Compound, Symmetry, System, experimental value, Theory, Remark, Result
ZnSiCS, -, "(11-20) surface slab, ~8 Å thick, indexed on the ordered crystal's axes", -, vdW-DF, -, CBM depth below vacuum 3.83 eV
MoCo2B4, Immm, -, volume 8.34 Å³/atom (diffraction), PET-OMat-S (machine-learned potential), -, mean atomic volume 8.2 Å^3/atom
α-Al2O3, R-3c, -, band gap 8.8 eV, DFT (PBE), -, theoretical Eg^dir 6.129 eV
(0 1 0)-oriented YZrPt2 surface, Amm2, 3.5 Å thick layer, -, DFT (PBEsol), -, D(E) averaged from about 0.2 eV below to about 0.2 eV above EF 0.725 states/eV per atom
rhombohedral Sb2Te3, -, "two-dimensional structure, thickness of 3 layers", -, HSE06 hybrid DFT, -, CBM depth below vacuum 4.32 eV
Ni2Au2In3Sn3, P3m1, -, -, MACE-MPA-0 (machine-learned potential), -, formation enthalpy -0.18 eV atom⁻¹
(11-20)-oriented TiTaNbC3 surface, P3m1, 9.3 Å thick layer, -, r2SCAN meta-GGA, -, surface energy γ 3.54 J/m^2
MgPtHgSi, P63mc, "Al substituting for Hg, 1 in 8", -, DFT (PBE), -, D(E) averaged from about 0.4 eV below to about 0.4 eV above EF 0.359 states/eV per atom
(11-20)-oriented AlB2-type ZrB2 surface, -, 4.7 Å thick layer, -, r2SCAN meta-GGA, -, D(E) averaged from about 0.2 eV below to about 0.2 eV above EF 0.350 states/eV per atom
PdTa2TeS2Se3, -, two-dimensional structure, -, MACE-MPA-0 (machine-learned potential), -, E_mix (reference: PdTa2S3Se3 and PdTa2Te3Se3 sheets of the same type) 10.27 meV per atom
cubic Ti3Sb, -, "In(Sb) center, 1 in every 8 substituted", -, DFT (PBEsol), -, D(E) averaged from about 0.4 eV below to about 0.4 eV above EF 1.466 states/eV per atom
HfTi3Si4, Pm, "neutral Si interstitial, 32-atom cell, from the pure elements", -, revTPSS, doubtful: it includes the strain energy of another functional's geometry, formation enthalpy 3.64 eV
ordered In0.25Ga0.25Al0.5P, P3m1, "In(P)⁰ center (next to 3 Ga and 1 In), relative to the pure elements, supercell of 32 atoms", -, PET-OMat-S (machine-learned potential), -, formation enthalpy 2.54 eV
Hf3ZrO8, I-42m, "neutral Hf interstitial, 24-atom cell, from the pure elements", -, DFT (PBEsol), doubtful, formation enthalpy 3.08 eV
ordered InP0.25As0.75, Amm2, "Pb(In) center (next to 2 As and 2 P), 25% Pb-doped", -, PBE+D3(BJ), -, theoretical HOMO-LUMO gap 0.000 eV
(0001)-oriented hexagonal ZnTiO3 surface, -, 4.7 Å thick layer, bulk ZnTiO3 (R-3): band gap 3.1 eV, TPSS, -, theoretical band-gap energy 2.98 eV
ordered Sn0.4Si0.6C, R3m, "C(Si)⁰ center (site 2 of 3), relative to the pure elements, supercell of 30 atoms", -, DFT (PBEsol), -, formation enthalpy 4.66 eV
RuIr, R-3m, "Ru(Ir)⁰ center, supercell of 32 atoms, under ruthenium-rich conditions", -, r2SCAN meta-GGA, doubtful: it includes the strain energy of another functional's geometry, formation enthalpy 0.14 eV
(1 0 0)-oriented YNbO4 surface, P21, 15.3 Å thick layer, -, optB86b-vdW, -, E_vac − E_VBM 6.96 eV
Ge2SiC, Pmn21, "Va(C)⁰ center, 32-atom supercell", -, DFT-LDA, -, D(E) averaged from about 0.4 eV below to about 0.4 eV above EF 0.293 states/eV per atom
ordered Mg0.5Zn0.5SiN2, P21, "O(N) center (site 2 of 4), 1 in every 16 substituted", -, DFT (PBE), -, "lattice constant a 5.301 Å; cell parameter along the b axis 5.079 Å; length of lattice vector c 6.467 Å; doped-site bond distance d_avg, averaged over the 2 nearest neighbours 1.735 Å; ΔV/V (per-atom volumes) 1.702 %"
InGaBAl3N6, Cm, -, -, DFT-LDA, "doubtful: the cells may differ in a second way, such as a distortion that only some of them made, so their differences needn't come from the stated change", conduction-band effective mass 0.31 m_0
(0 0 1)-oriented scheelite-type CaMoO4 surface, I41/a, 8.5 Å thick layer, -, DFT (PBE), -, E_vac − E_VBM 7.19 eV
(1 1 0)-oriented Co2PtCu surface, Pmmm, 8.4 Å thick layer, -, DFT (PBEsol), -, net spin moment 0.98 μB per atom